Computed values

## MoV2TaC4 (space group #160)
SOGGA11 results
E_f: -0.58 eV per atom

## ZnCdSi2P3As (space group #1)
LDA results
E_f: -0.22 eV per atom

## TaNbWAg3 (space group #6)
r2SCAN results
E_f: 0.48 eV per atom

## RaPbSe2 (space group #166)
r2SCAN results
E_f: -1.43 eV per atom

## Ti2Pt2InSb (space group #122)
LDA results
E_f: -0.73 eV per atom

## Nb5Mo (space group #123)
HSE06 results
E_f: -0.05 eV per atom

## ScNiCu (space group #74)
HSE06 results
remark: doubtful: it includes the strain energy of another functional's geometry
E_f: -0.31 eV per atom

## Al5SbAs4 (space group Immm)
SevenNet-0 (machine-learned potential) results
E_f: -0.18 eV per atom

## Hf2ThO3I6 (space group #8)
SCAN results
remark: doubtful: it includes the strain energy of another functional's geometry
E_f: -2.13 eV per atom

## AuO (space group #131)
RPA@r2SCAN results
E_f: 0.19 eV per atom

## AgIn2BiS2 (space group #119)
PET-MAD-S 1.6 (machine-learned potential) results
E_f: -0.33 eV per atom

## GaAl3P3Sb (space group #160)
HSE06 results
E_f: -0.52 eV per atom

## CsNaMg2As2 (space group P4mm)
PBEsol results
E_f: -0.62 eV per atom

## rhombohedral BiAlO3 (space group R3c)
rSCAN results
E_f: -2.36 eV per atom

## V4N2PAs (space group #187)
MACE-MPA-0 (machine-learned potential) results
E_f: -0.86 eV per atom

## TaNbP2O10 (space group #38)
N12 results
remark: doubtful: it includes the strain energy of another functional's geometry
E_f: -2.33 eV per atom

## YCu4In (space group #216)
PBEsol results
E_f: -0.30 eV per atom

## Mn2YBiO6 (space group #146)
r2SCAN results
E_f: -2.32 eV per atom

## Ti2PtPdCu2Al2 (space group #115)
SCAN results
E_f: -0.81 eV per atom

## Ti2Se (space group #194)
PBEsol results
E_f: -0.78 eV per atom

## InAl3Sb2P2 (space group #156)
MS2 results
E_f: -0.31 eV per atom

## Hf4Te3Se (space group #107)
rev-vdW-DF2 results
remark: doubtful: it includes the strain energy of another functional's geometry
E_f: -0.78 eV per atom

## Heusler FeCo2Ge
r2SCAN results
E_f: -0.22 eV per atom
observed: formation enthalpy = -46 kJ/mol (give or take 0.022, at 298 K, by direct synthesis calorimetry)

## SrRuGa3 (space group #107)
OFR2 results
E_f: -0.33 eV per atom